DFT results

formula, space group, system, observed, theory, remark, result
(010)-oriented Ba4TeI4 surface, C2/m, t_film = 4.9 Å, -, HSEsol, doubtful: it includes the strain energy of another functional's geometry, surface energy per unit area 0.3 J/m2
CdZn3S3Se, P3m1, "neutral Cd vacancy, 32-atom cell", -, DFT-r2SCAN, "doubtful: the moment doesn't fit the electron count, so bands are partly filled on this k-mesh", net spin magnetic moment per cell 0.974 μB; maximum atom-resolved spin moment 0.134 μB
(100)-oriented BaFeRhAs2 surface, I-4m2, t_film = 6.0 Å, -, r2SCAN+rVV10, -, calculated VBM–CBM gap 0.0 eV
SnGeSe2, P21/c, "ultrathin sheet, 2L", -, DFT-r2SCAN, -, E_vac − E_VBM 4.8 eV
WO3, Pbcn, "Ti substituting for W, 1 in 8", -, DFT-PBEsol, "doubtful: the moment doesn't fit the electron count, so bands are partly filled on this k-mesh", net spin magnetic moment per cell 1.333 μB; maximum atom-resolved spin moment 0.190 μB
Pb2SSe, Cmmm, "Sn substituting for Pb (next to 2 S and 4 Se), 12.5% Sn", "undoped PbS0.5Se0.5 (alloy, Fm-3m): band gap 0.33 eV (300 K)", DFT-HSE06, -, calculated largest eigenvalue gap in the neighborhood of the Fermi level 0.461 eV; calculated electronic gap between occupied and empty levels 0.461 eV
K3TeH, Pm-3m, "neutral H_{i}, 40-atom supercell", -, DFT-PBEsol, -, calculated largest eigenvalue gap in the neighborhood of the Fermi level 1.430 eV; calculated electronic gap between occupied and empty levels 0.000 eV
WV2O6, P42/mnm, -, -, BEEF-vdW, -, calculated VBM–CBM gap 0.0 eV